PBEsol gives AgTaSe₃ (Cmcm) an average volume per atom of 21 Å³/atom. r2SCAN+SOC predicts that Ba₂Lu₂O₅ (P4/mmm) (under 12 GPa) has an average volume per atom of 16 Å³/atom. Stillinger-Weber (force field) predicts that wurtzite zinc(II) sulfide (-1.6% [112̄0] uniaxial strain) has an average volume per atom of 20 Å³/atom. Experimentally, unstrained ZnS (P63mc) has a volume of 19.81 Å³/atom (diffraction). r2SCAN+rVV10 gives rock-salt mercuric sulfide (Fm3̄m) an average volume per atom of 21 Å³/atom. Experimentally, HgS (F-43m) has a volume of 25.05 Å³/atom (diffraction). r2SCAN predicts that ZrTi₂ZnIn₂ (I4/mmm) has an average volume per atom of 19 Å³/atom. PET-OMat-S (machine-learned potential) gives germanium(IV) sulfide (I4̄2d) (under 6 GPa) an average volume per atom of 20 Å³/atom. In the lab, GeS2 (I-42d) at ambient pressure shows a volume of 22.88 Å³/atom (diffraction). r2SCAN+SOC predicts that Cs₄TlI₃Cl₂ (P1) has an average volume per atom of 50 Å³/atom. r2SCAN predicts that Ti₃MnFe₂ (P4/mmm) (under 4 GPa) has an average volume per atom of 13 Å³/atom.